Simulation summary

## MnFeAl2 (space group P4/mmm), (100) in-plane biaxial strain of -1%
r2SCAN results
density of states within about 0.2 eV of the Fermi level: 0.545 states/eV per atom
mean Fermi velocity: 4.550 10⁵ m/s
spin polarisation near the Fermi level: -33.45 %
largest spin moment on one atom: 3.418 μB
energy relative to the unstrained cell: -11.18 meV/atom
mean in-plane stress, positive in tension: 4.225 GPa

## Cu
HSE06 results
density of states within about 0.2 eV of the Fermi level: 0.224 states/eV per atom
mean Fermi velocity: 14.47 10⁵ m/s

## Sn3SiGe4 (space group Cm), +3% strain applied along the [001] axis
r²SCAN+SOC results
density of states within about 0.2 eV of the Fermi level: 0.082 states/eV per atom

## VMoSi2 (space group Pmm2)
r²SCAN+rVV10 results
density of states within about 0.2 eV of the Fermi level: 0.564 states/eV per atom
mean Fermi velocity: 4.001 10⁵ m/s
Drude plasma energy (mean over directions): 4.561 eV
resistivity times mean free path, ρλ (mean over directions): 11.16 10⁻¹⁶ Ω m²

## Cu2Sb-type MnAlGe (space group P4/nmm)
rev-vdW-DF2 results
density of states within about 0.2 eV of the Fermi level: 0.609 states/eV per atom
spin polarisation near the Fermi level: -45.14 %
largest spin moment on one atom: 1.793 μB
measured: ordered moment 1.4 μB (powder, for Mn, neutron diffraction)

## MgIr3 (space group Imm2)
HISS+SOC results
density of states within about 0.2 eV of the Fermi level: 0.365 states/eV per atom
mean Fermi velocity: 6.451 10⁵ m/s

## ScBiS2 (space group C2/c), -0.8% uniaxial strain along [010]
rMS-RPBEl results
density of states within about 0.2 eV of the Fermi level: 0.121 states/eV per atom

## CaLa2SbN (space group P4/mmm)
HISS+SOC results
density of states within about 0.2 eV of the Fermi level: 0.510 states/eV per atom

## TiRuIrSn (space group I-4m2)
LAK results
density of states within about 0.2 eV of the Fermi level: 0.304 states/eV per atom
mean Fermi velocity: 5.911 10⁵ m/s

## Ba2CaNbO6 (space group C2/m)
PBEsol results
density of states within about 0.2 eV of the Fermi level: 0.959 states/eV per atom

## TaCoIr2 (space group I-4m2)
LDA results
density of states within about 0.2 eV of the Fermi level: 0.945 states/eV per atom
mean Fermi velocity: 2.668 10⁵ m/s

## BaLa2Cu (space group P4mm), on the lattice of BaLa2Ag
PBEsol results
density of states within about 0.2 eV of the Fermi level: 1.308 states/eV per atom
mean Fermi velocity: 2.762 10⁵ m/s
Drude plasma energy (mean over directions): 3.398 eV
Drude plasma energy (in the basal plane): 3.449 eV
Drude plasma energy (along c): 3.295 eV
resistivity times mean free path, ρλ (mean over directions): 15.11 10⁻¹⁶ Ω m²

## Sr2AuGe (space group Amm2)
rev-vdW-DF2 results
density of states within about 0.2 eV of the Fermi level: 0.764 states/eV per atom
mean Fermi velocity: 3.218 10⁵ m/s

## Ti5Te (space group Cmmm)
r2SCAN results
density of states within about 0.2 eV of the Fermi level: 1.156 states/eV per atom
shear modulus (Hill average): 44.71 GPa
Young's modulus (Hill average): 118.8 GPa
Poisson's ratio (Hill average): 0.328
longitudinal speed of sound in a polycrystal: 5.518 km/s
transverse speed of sound in a polycrystal: 2.790 km/s

## MnMoF6 (space group R-3)
WC results
density of states within about 0.2 eV of the Fermi level: 0.789 states/eV per atom
spin polarisation near the Fermi level: 100 %
largest spin moment on one atom: 4.330 μB

## LaYS2 (space group R3m)
HSE06 results
density of states within about 0.2 eV of the Fermi level: 0.181 states/eV per atom
mean Fermi velocity: 4.189 10⁵ m/s